DFT results

HSE06 gives Ca₂CuO₂Br (R3̄m) a calculated smallest valence-to-conduction band gap at the same k-point of 4.297 eV.
LDA predicts that SiO₂ (C2) has a cell volume per atom of 16.4 A^3/atom. In the lab, SiO2 (P3221) shows a volume of 12.55 Å³/atom (diffraction).
optB88-vdW predicts that KCdSbBrCl5 (P1) (remark: doubtful: it relaxed to a cell whose proportions differ from the given one's by over 8%) has a cell volume per atom of 30.8 A^3/atom.
mBEEF gives Ca₄P₂ClI (R3̄m) a cell volume per atom of 28.4 A^3/atom.